Within r²SCAN, CsHBrI (Pm) is found to have a volume of 43.4 Å³ per atom. Cs$_2$RbOCl (P4/mbm) was studied in MN15-L, where its computed band gap equals 0.00 eV. HfGe2SiO8 (I-4m2) was studied in PBEsol, where its lowest optical phonon at the zone centre (negative if imaginary) equals 107.3 cm⁻¹, its mean electronic relative permittivity equals 4.650, its lattice thermal conductivity along the c axis at 300 K equals 2.136 W/(m K) and its long-wavelength refractive index (mean over directions) equals 2.156. SrNiSO6 (P312) was studied in r²SCAN, where its volume equals 11.4 Å³ per atom. Within PET-OMat-S (machine-learned potential), Cd3MgSe4 (R3m) is found to have a volume of 29.1 Å³ per atom. anticotunnite lithia (+1% uniaxial strain parallel to [010]) was studied in r2SCAN+D4 (remark: without LO-TO splitting), where its top optical phonon equals 687 cm⁻¹. Measurements on unstrained Li2O (antifluorite, Fm-3m) find a highest zone-centre phonon of 520 cm⁻¹ (powder, Raman spectroscopy). Within optB88-vdW, GaRuAl (Cmcm) (at the lattice parameters of MgRuGa) (remark: doubtful: the average over energy may be far from the value at the Fermi level itself, and can even change the other way) is found to have a density of states within about 0.2 eV of the Fermi level of 0.349 states/eV per atom. Within r²SCAN, NaAg3Li2Sb2 (P3m1) is found to have a volume of 21.1 Å³ per atom. Within HSE06, Li$_2$KSb (R$\bar{3}$m) is found to have an energy of formation of -0.65 eV per atom. Within HSE06+D3(BJ), HgHCl (P1) is found to have a transverse speed of sound in a polycrystal of 0.881 km/s and an elastic Debye temperature of 103.4 K. Within r²SCAN, zinc-blende lanthanum mononitride is found to have a lattice constant a of 5.605 Å, a density of 5.769 g/cm³ and a mean distance to the nearest neighbour of 2.427 Å. When LaN (Fm-3m) is measured, the density is 6.73 g/cm³. SnNiF$_6$ (R$\bar{3}$) (-2% uniaxial strain parallel to [0001]) was studied in HSE06, where its lowest optical phonon at the zone centre (negative if imaginary) equals 93.94 cm⁻¹. D03 Mg3Y (Fm-3m) was studied in HISS, where its density of states within about 0.2 eV of the Fermi level equals 0.394 states/eV per atom and its mean Fermi velocity equals 7.592 10⁵ m/s. Sc3Ti3In2 (Amm2) was studied in PBEsol, where its net moment equals 0.24 μB per atom. Within r²SCAN, Sc3AlN4 (Pm-3m) is found to have a volume of 10.8 Å³ per atom. Within PBEsol, InB$_4$PSb$_4$ (I$\bar{4}$) is found to have a mean electron mass of 0.35 electron masses. Within HLE17, HfNb5 (C2/m) is found to have a density of states within about 0.2 eV of the Fermi level of 1.521 states/eV per atom. AlGa$_2$Ni$_3$ (P$\bar{3}$m1) was studied in SCAN, where its density of states within about 0.2 eV of the Fermi level equals 0.415 states/eV per atom. W2InGaO8 (Imm2) (at 1.5 GPa) was studied in WC, where its density of states within about 0.4 eV of the Fermi level equals 0.444 states/eV per atom. Within HSE06, Ge$_4$RuP$_4$ (P1) ((001) biaxial strain, ε = +1.5%) is found to have a computed smallest direct gap of 1.938 eV, an energy relative to the unstrained cell of 5.832 meV/atom and a mean in-plane stress, positive in tension of 3.382 GPa. Ga$_3$InP$_2$As$_2$ (P3m1) (at 4 GPa) was studied in Hartree-Fock, where its computed smallest direct gap equals 7.269 eV. Within HSE03, Sc$_2$Ba$_2$AsP (Imma) is found to have a volume of 32.9 Å³ per atom. Within optB86b-vdW, Ge$_3$Sn (R3m) is found to have a density of states within about 0.2 eV of the Fermi level of 0.068 states/eV per atom. Nb$_2$TaC$_2$ (P4/mbm) was studied in PET-OMat-S (machine-learned potential), where its energy of formation equals -0.17 eV per atom.